Simulation summary

compound; space group; system; expt.; method; remark; result
Ru3Ir; P3m1; -; -; DFT-PBEsol; -; "cell length a 2.700 angstrom; length of lattice vector c 25.66 angstrom; theoretical density 15.23 g/cc; mean nearest-neighbour (NN) spacing 2.631 angstrom; shortest bond length from Ru to its first coordination sphere 2.599 angstrom; longest center-to-vertex distance in the Ru coordination polyhedron 2.700 angstrom"
Nb5WCo4; P4/mmm; uniaxial strain ε = +0.75% along [001]; -; SOGGA; -; "average DOS within approximately ±0.2 eV of the Fermi level 1.137 states/eV per atom; E(ε) − E(0) 0.614 meV per atom; uniaxial normal stress (compression negative) 1.918 GPa"
tetragonal TiIr; -; -; volume = 15.21 Å³/atom (diffraction); DFT-r2SCAN; -; volume per atom 14.9 Å³ per atom
CsNbCl3; P63/mmc; fixed CsVCl3 cell; -; DFT (LDA); doubtful: a missing or small moment may come from starting with too little spin, or none; average DOS within approximately ±0.2 eV of the Fermi level 1.492 states/eV per atom